GGA-PBE run on rock salt magnesium oxide finished: ⟨ε∞⟩ = 3.164, zero-frequency electronic refractive index (directional average) = 1.779, birefringence (ne − no) = 0.000 [experiment: electronic permittivity = 3 (square of refractive index), refractive index = 1.7227 (polycrystal, at 1000 nm, 293 K)]